First-principles data

compound, space group, method, V/N [A^3/atom], lab value
La2NiO4, I4/mmm, r2SCAN+rVV10, 13.3, volume 13.52 Å³/atom (diffraction)
MnK2F5, No. 123, r2SCAN+U+rVV10, 16.6, -